First-principles data

We ran LDA on HfZrO4 (I41/a) and found that its formation energy is -3.93 eV atom⁻¹.
We ran PBEsol on the (100) facet of FeO6Ta2 (P42/mnm, No. 136) (thickness t = 9.6 Å) and found that its surface formation energy is 1.11 J m-2.
We ran PBEsol on CoFeNi (I4mm, No. 107) and found that its magnetic moment is 1.60 μ_B/atom. Experiment gives Fe0.333Co0.333Ni0.333 (alloy, Fm-3m) a saturation moment per atom of 1.702 μB (5 K, SQUID magnetometry).
We ran PBE on the (010) surface of IrPtGe2 (Pmc21) (6.3 Å film) and found that its work function is 4.68 eV.
When S substituting for P (site 2 of 5) in a sheet of Ge5SiAsP5 (10% S) is calculated with LDA (remark: doubtful), the work function is 4.44 eV.
We ran HSE06@PBE on the (010) facet of Ge3Si2Sn (Imm2, No. 44) (d_slab = 12.1 Å, hydrogen termination) and found that its computed lowest direct band-gap energy E_dir is 1.167 eV.
When the (001) surface of orthorhombic PtSi (Pnma) (8.9 Å film) is calculated with PBEsol (remark: doubtful), the average DOS within approximately ±0.2 eV of the Fermi level is 0.430 states/eV per atom.
We ran PET-OMat-S (machine-learned potential) on 4H-Ag (P63/mmc) and found that its volume per atom is 17.8 Å^3/atom. In experiments on it, the volume is 18.04 Å³/atom (diffraction).
When the (100) surface of TiNbSi2 (Immm) (3.6 Å film) is calculated with PBE, the work function is 3.61 eV.
When the H_{i}⁰ defect in anatase IrO2 (O-rich environment, 30 atoms per supercell) is calculated with r2SCAN+D3(BJ)-ATM (remark: doubtful: it includes the strain energy of another functional's geometry), the defect formation energy is -0.30 eV.
When Al2O4Pb (Ama2, No. 40) is calculated with PBEsol, the mass density is 5.437 g/cm³, the average distance from each atom to its closest neighbor is 1.838 Å, the a is 8.466 Å, the b is 9.211 Å, the length of lattice vector c is 5.094 Å and the average nearest-neighbor distance around Al (CN = 4) is 1.765 Å. Measurements on it find a = 8.458, b = 9.234, c = 5.07 Å (diffraction, on the paper's own axes). Measurements on Al2O4Pb (P21) find a density of 5640 kg/m³, or 5.64 g/cm³.
When the (10-10) facet of wurtzite AlP (P63mc, No. 186) (thickness t = 10.0 Å) is calculated with LDA, the average distance from each atom to its closest neighbor is 2.311 Å, the slab thickness between the outermost nuclei is 8.163 Å and the closest atom–atom distance is 2.245 Å.